First-principles data

Q: What does r²SCAN give for the (100) surface of Ta4NbC5 in C2/m (18.3 Å film)?
A: The electron work function is 4.19 eV.

Task: estimate the PET-MAD-S 1.6 (machine-learned potential) result for ferroelectric lithium tantalate in R3c, No. 161.
Answer: V/N 10.5 Å³ per atom
In the lab, it shows a volume of 10.56 Å³/atom (diffraction).

Task: estimate the PBE+D3(BJ) result for a 2D form of NbSnS₄ in P2/m, No. 10 (1L).
Answer: mean NN distance 2.498 angstrom, thickness t measured between outermost atomic centres 2.921 angstrom, unit-cell edge length a 3.498 angstrom and lattice parameter b 6.436 angstrom

Task: estimate the r²SCAN result for the (0001) face of Fe₂O₃ (iron(III) oxide) in R3̄c, No. 167 (film thickness 4.4 Å).
Answer: electronic density of states near the Fermi level (within about 0.2 eV) 0.471 states/eV per atom, degree of spin polarisation around E_F -98.20 % and largest local magnetic moment (spin contribution) 3.237 μ_B

Q: What does GGA-PBEsol give for WMoSi₄(100) surface in C2/m, No. 12 (film thickness 15.6 Å)?
A: The specific surface energy is 2.73 J/m2.

Task: estimate the MACE-MPA-0+D3(BJ) (machine-learned potential) result for Al substituting for Sn in kesterite Cu2ZnSnSe4 in I-4 (1 in 4).
Answer: substitutional energy -1.13 eV

Task: estimate the GGA-PBEsol result for EuPtAl₂Ga in Fmm2, No. 42.
Answer: electronic density of states near the Fermi level (within about 0.4 eV) 1.042 states/eV per atom, degree of spin polarisation around E_F 61.80 %, largest local magnetic moment (spin contribution) 6.639 μ_B and mixing enthalpy with respect to I4mm EuPtGa₃ and I4mm EuPtAl₃ -71.54 meV atom⁻¹

Q: What does r²SCAN give for Cd₆SeSTe₄ in P3, No. 143?
A: The V/N is 32.4 Å³ per atom.

Q: What does BLYP give for ScAlN₂(112̄0) surface in R3̄m, No. 166 (film thickness 7.6 Å)?
A: The electron affinity is 2.50 eV.

Q: What does LDA give for the (10-10) surface of MgAl in R-3m (4.4 Å film) (remark: doubtful: it includes the strain energy of another functional's geometry)?
A: The specific surface energy is 1.00 J/m2.

Task: estimate the LDA result for a 2D form of InSbSTe₂ in R3m, No. 160 (2L) (remark: doubtful).
Answer: ionization energy 5.84 eV

Q: What does LDA give for Mg3Hg2S2Te3 in Cm?
A: The V/N is 28.3 Å³ per atom.

Q: What does rev-vdW-DF2 give for Pt₄SSe₄Te₃ in Pm, No. 6?
A: The electronic density of states near the Fermi level (within about 0.4 eV) is 0.506 states/eV per atom.

Q: What does HSE06@PBE give for the (11-20) surface of MgZnO2 in R3m (6.5 Å film)?
A: The calculated minimum direct energy gap is 3.866 eV.
Experimentally, MgZnO2 (alloy, P63mc) has a band gap of 4.5 eV (film).

Q: What does SevenNet-0 (machine-learned potential) give for a neutral Mg-on-Hg antisite in Mg2HgSeTe2 in I-4m2 (under +2.4% of biaxial strain in the (001) plane (on the ordered crystal's own axes), 30-atom cell, from the pure elements)?
A: The E_form is -1.52 eV.

Q: What does vdW-DF-cx give for geversite (platinum diantimonide)?
A: The electronic density of states near the Fermi level (within about 0.4 eV) is 0.186 states/eV per atom.